Simulation summary

Compound & Space group & Method & Volume [Å³/atom] & measured \\
\hline
W$_2$CuYO$_8$ & P$\bar{1}$ & GGA-PBEsol & 13 & W2CuYO8 (P1): volume = 12.59 Å³/atom (diffraction) \\
In$_3$P$_2$Sb & Cm & r²SCAN & 29 & - \\
In$_4$Zn$_3$MgAs$_4$Se$_4$ & R3m & HSE & 26 & - \\
NiCeSi$_4$ & Cmcm & PET-OMat-S (machine-learned potential) & 16 & - \\